Simulation summary

crystal	symmetry	system	measured	theory	result
CdHgH3F	Amm2	-	-	PBE+D3(BJ)	mean atomic volume 14.1 A^3/atom
BaSrHfZrO6	P2/m	-	-	SCAN	average electron effective mass 0.53 m_e
ordered In0.5Ga0.5S	-	two-dimensional crystal	-	PBE	average electron effective mass 0.22 m_e
LiNbO3-type magnesium titanium trioxide	-	-	MgTiO3 (R-3): band gap = 3.7 eV (298 K)	PBE0	theoretical band gap Eg 5.78 eV
ordered ZrS1.5Se0.5	P3m1, trigonal	-	-	PBE+D3(BJ)	formation energy -1.61 eV per atom
La4MgOS6	P63mc, hexagonal	+2% uniaxial strain along [0001]	-	PBE	avg. transverse strain εT -0.493 %
ordered Mg0.5Hg0.5S	R3m, rhombohedral	-	-	GW (G₀W₀@PBE)	theoretical band gap Eg 1.50 eV
HfNF	F-43m	-1.2% uniaxial strain along [111]	-	HSE06	theoretical min. direct gap 5.569 eV
Sn2O3 (ditin trioxide)	Cmcm, orthorhombic	on the lattice of Pb2O3	-	rev-vdW-DF2	mean NN distance 2.185 Å; mean distance between the Sn site and its first-shell neighbors 2.519 Å
tetragonal lead(II) titanate	-	+0.8% uniaxial strain along [110]	-	optB88-vdW	hole conductivity effective mass (directional harmonic mean) 0.475 m_e
SrZrO3 (strontium zirconium trioxide)	Pm-3m, cubic	at 5 GPa	SrZrO3 (Pnma) at ambient pressure: volume = 13.79 Å³/atom (diffraction)	PBEsol	mean atomic volume 13.6 A^3/atom
copper gallium aluminum telluride Cu2GaAlTe4	I-4, tetragonal	-	-	PBEsol	lattice parameter a 5.995 Å; unit cell dimension c 11.96 Å; mass per unit volume 5.673 g/cm³; mean NN distance 2.571 Å; minimum first-shell distance around Te 2.547 Å; longest Te bond length in the first coordination shell 2.643 Å